[HSE06@PBE] 2H-SiC, wurtzite input cell: computed smallest direct gap = 5.029 eV; vs experiment: SiC (3C, F-43m): smallest direct gap = 6.0 eV (298 K)
[MACE-MPA-0 (machine-learned potential)] orthorhombic InSn (Cmme, no. 67), at 1.5 GPa (remark: doubtful: it relaxed to a cell whose proportions differ from the given one's by over 8%): lowest optical phonon at the zone centre (negative if imaginary) = 32.43 cm⁻¹
[GGA-PBEsol] orthorhombic SnSi5Ge6 (Pmm2, no. 25), uniaxial [010] strain of -1.5%: longest distance from Ge to its first shell of neighbours = 2.597 Å, mean transverse strain = 0.317 %
[SevenNet-l3i5 (machine-learned potential)] cubic Cu2NiBi (Fm-3m, no. 225) (remark: doubtful: the cell is unstable against strain in DFT): elastic constant C11 = 81.49 GPa, elastic constant C12 = 118.7 GPa, elastic constant C44 = 17.35 GPa
[GGA-PBEsol] monoclinic IrPt3Si4 (Pm, no. 6), uniaxial [001] strain of -2%: longest distance from Ir to its first shell of neighbours = 2.891 Å, mean transverse strain = 0.675 %
[DFT-LDA] tetragonal Na4AsI (I4/mmm, no. 139): volume = 29.3 Å³/atom
[SevenNet-0 (machine-learned potential)] trigonal GaAlNP (P3m1, no. 156): bulk modulus = 63 GPa
[GGA-PBEsol] orthorhombic ordered AlP0.25As0.75 (Pmm2, no. 25): mean electron mass = 0.30 m_e
[PET-OMAD-S (machine-learned potential)] tetragonal Ti2HgN2 (P4mm, no. 99): volume = 15.9 Å³/atom
[GGA-PBE] HfSiGe2O8 (P-1): mean electron mass = 0.33 m_e
[DFT-LDA] Ag9CuIn2Sn4 (Cm): density of states within about 0.4 eV of the Fermi level = 0.291 states/eV per atom
[PET-OMat-S (machine-learned potential)] rhombohedral AuGaTe2 (R3m, no. 160): bulk modulus = 41 GPa
[GGA-PBE] tetragonal Cu2Co2AsSb (P4mm, no. 99), uniaxial [110] strain of -0.75%: density of states within about 0.2 eV of the Fermi level = 0.768 states/eV per atom, spin polarisation near the Fermi level = 16.09 %, largest spin moment on one atom = 0.204 μB, energy relative to the unstrained cell = 0.404 meV/atom, uniaxial stress, positive in tension = -0.945 GPa
[GGA-PBEsol] cubic TiSiO4 (F-43m, no. 216), relaxed from F-43m (remark: without LO-TO splitting): top optical phonon = 1071 cm-1
[GGA-PBE] rhombohedral ordered Ge0.125Si0.875 (R3m, no. 160): computed band gap = 0.56 eV
[GGA-PBE] SnPt4Se10, freestanding sheet, +1% in-plane biaxial strain: ionization energy = 5.48 eV
[PET-OMat-S (machine-learned potential)] Sb2Te3, freestanding sheet, uniaxial strain of +0.8% parallel to the shortest primitive vector: energy relative to the unstrained cell = 0.325 meV/atom, uniaxial stress, positive in tension = 0.359 N/m
[GGA-PBE] trigonal InGaAlAs3 (P3m1, no. 156) (remark: without LO-TO splitting): top optical phonon = 344 cm-1
[PBEsol0] trigonal Pb3S2Se (P-3m1, no. 164): computed band gap = 1.26 eV
[GGA-PBEsol] Ru3Co2Ni3 (P-4m2), on the lattice of Fe3Co2Ni3: net moment = 0.32 μB/atom
[GGA-PBEsol] trigonal ordered Sc0.5Al0.5N (P3m1, no. 156), uniaxial [11-20] strain of -1.2%: static permittivity = 11.6
[PET-OMAD-S (machine-learned potential)] trigonal PbSi4C5 (P3m1, no. 156): bulk modulus = 182 GPa
[PET-MAD-S 1.6 (machine-learned potential)] orthorhombic ordered In0.75Ga0.25P (Amm2, no. 38), (001)-plane biaxial strain: +1.5%: volume = 24.6 Å³/atom
[MACE-MPA-0+D3(BJ) (machine-learned potential)] wurtzite AlSb (P63mc): volume = 28.9 Å³/atom; vs experiment: AlSb (F-43m): volume = 28.86 Å³/atom (diffraction)
[r2SCAN meta-GGA] monoclinic Li2MnO2F (Cc, no. 9), (001)-plane biaxial strain: +1%: net moment = 0.67 μB/atom
[GGA-PBE] tetragonal BaCoFeAs2 (I-4m2, no. 119), (001)-plane biaxial strain: +1%: computed band gap = 0.00 eV
[r2SCAN+rVV10] Zn3GeO4 (R3m), +1.5% biaxial strain in the (0001) plane: volume = 12.3 Å³/atom
[GGA-PBE] trigonal HfSi5C6 (P3m1, no. 156): volume = 11.4 Å³/atom
[GGA-PBEsol] TaTi3Ge4Si4 (C2): volume = 14.7 Å³/atom
[PBE+D3] trigonal SrAl2Si2 (P-3m1, no. 164) (remark: doubtful: it includes the strain energy of another functional's geometry): energy of formation = -0.33 eV/atom
[HSE06 hybrid DFT] monoclinic BaSrTi2O6 (Pm, no. 6), uniaxial [100] strain of +3%: computed band gap = 3.38 eV; vs experiment: Ba0.5Sr0.5TiO3 (alloy, Pm-3m): optical gap = 3.96 eV (film)
[GGA-PBEsol] Ca2AlTaO6 (I4/m), -3% uniaxial strain along [100]: computed band gap = 3.97 eV